At the HSE06 hybrid DFT level, In2Ga2As3Sb (Amm2) shows a calculated band gap of 0.0 eV.
At the HSE06+D3(BJ) level, CN6O (Pnma) (at 8 GPa) shows a calculated smallest direct gap of 4.636 eV.
According to HSE06+D3(BJ), Bi2Te3-type In2Te3 (-1.2% [0001] uniaxial strain) has a volume of 29 Å³ per atom. In the lab, unstrained In2Te3 (F-43m) shows a volume of 35.18 Å³/atom (diffraction).
According to vdW-DF2, SnHgSe2 (P63mc) has a formation energy of -0.1 eV per atom.
According to OFR2, SrBaFr2F6 (No. 225) (remark: doubtful) has a hole mass (harmonic mean over directions) of 1.477 m_e.
According to DFT (PBEsol), AgPdSc (No. 63) (at the lattice parameters of ScPdZn) has an electron-phonon coupling constant λ of 0.333 and an electrons' mean free path at 300 K of 7.191 nm.
According to DFT (PBEsol), TiBaAs2O8 (No. 12) has an elastic Debye temperature of 395.9 K.
At the r2SCAN meta-GGA level, AgF2H (No. 194) (+4.5% [1-100]/[0001] shear strain) shows an energy relative to the unstrained cell of 0.202 meV/atom and a shear stress of 0.107 GPa.
According to HSE06 hybrid DFT, Al3GaIn3As7 (No. 160) has a calculated smallest direct gap of 0.987 eV.
At the HSE06 hybrid DFT level, AuLaSe2 (No. 58) shows a formation energy of -1.5 eV per atom.
At the DFT (PBEsol) level, Rb3KO2 (P-4m2) shows an elastic constant C13 of 10.04 GPa, an elastic constant C33 of 63.97 GPa, an elastic constant C44 of 4.14 GPa, a Poisson's ratio (Hill average) of 0.342, a longitudinal speed of sound in a polycrystal of 3.317 km/s and a transverse speed of sound in a polycrystal of 1.627 km/s.
According to r2SCAN meta-GGA, B3P2Bi (No. 156) has a density of 5.817 g/cm³, a mean distance to the nearest neighbour of 2.028 Å, a lattice constant a of 3.434 Å, a lattice constant c of 16.96 Å and a mean distance from the Bi site to its 4 nearest neighbours of 2.255 Å.
According to HSE06+D3(BJ), ReW2S5Te (No. 8) (remark: doubtful: it includes the strain energy of another functional's geometry) has a formation energy of -0.6 eV per atom.
According to HSE06 hybrid DFT, chalcopyrite MgSiAs2 (+3.6% [001]/[100] shear strain) has a calculated smallest direct gap of 1.739 eV. As measured, unstrained MgSiAs2 (I-42d) has a band gap of 1.83 eV.
According to HSE06 hybrid DFT, Pt2Nb (No. 71) (remark: without LO-TO splitting) has a highest zone-center phonon frequency of 200 cm⁻¹.
At the optPBE-vdW level, Zn2CdMgTe4 (No. 8) shows a formation energy of -0.6 eV per atom.
According to r2SCAN meta-GGA, TaLi3O4 (No. 12) (-1% biaxial strain parallel to (001)) has an energy relative to the unstrained cell of 1.392 meV/atom and a mean in-plane stress, positive in tension of -2.355 GPa.
According to r2SCAN meta-GGA, monoclinic TaBiBa2O6 (-1% [001] uniaxial strain) has a volume of 16 Å³ per atom.
At the DFT (PBEsol) level, Zn3CaSe3Te (No. 160) shows a lowest optical phonon at the zone centre (negative if imaginary) of 10.08 cm⁻¹.
According to rVV10, TeAsI (No. 156) has a mean electron effective mass of 0.89 electron masses.
According to DFT (PBEsol), PbY2CdO6 (No. 146) has a static dielectric constant of 16.
According to CHGNet 0.3.0 (machine-learned potential), CuPdSr2 (No. 160) has a lowest optical phonon at the zone centre (negative if imaginary) of 50.53 cm⁻¹.
At the DFT (PBEsol) level, AgInTe2 (I-42m) (+0.5% biaxial strain in the (110) plane) shows a lowest optical phonon at the zone centre (negative if imaginary) of 27.89 cm⁻¹.
According to HSE06 hybrid DFT, TaNb2N (Cmmm) has a lowest optical phonon at the zone centre (negative if imaginary) of 106.5 cm⁻¹.